Calculated properties

* SrHfO3 (R3c), on the lattice of CaHfO3: DD-RSH-CAM theoretical smallest direct gap 7.406 eV; vs observed: SrHfO3 (Pnma): band gap 6.1 eV (film, spectroscopic ellipsometry)
* Ca5B3O9F (Cm), -1.5% uniaxial strain along [010]: hybrid DFT (HSE06) theoretical smallest direct gap 6.062 eV
* KMgSbCl6 (P312): LMBJ theoretical smallest direct gap 4.228 eV
* Ba2PbF6 (Immm): PBE0 theoretical smallest direct gap 7.503 eV
* Na2Pb2S3 (C2/m), +1.5% uniaxial strain along [001]: HSE12 theoretical smallest direct gap 2.323 eV
* In3Al2As5 (Imm2): r2SCAN+D3(BJ) theoretical smallest direct gap 1.027 eV
* Cs3Br2Cl (Cmcm): hybrid DFT (HSE06) theoretical smallest direct gap 5.499 eV
* wurtz-stannite Ag2CdSiS4: hybrid DFT (HSE06) theoretical smallest direct gap 2.213 eV; vs observed: band gap 2.56 eV (powder, diffuse reflectance)
* Be3Hg5S6Se2 (P3m1): hybrid DFT (HSE06) theoretical smallest direct gap 0.332 eV
* MgCdZnS3 (Cm): DD-r2SCANH theoretical smallest direct gap 3.850 eV
* Cd3Hg3Se2Te4 (Cm), +2.4% uniaxial strain along [010]: DFT (r2SCAN) theoretical smallest direct gap 0.229 eV
* CdI2-type SiS2, +2.25% uniaxial strain along [11-20], other dimensions held: B3LYP theoretical smallest direct gap 3.358 eV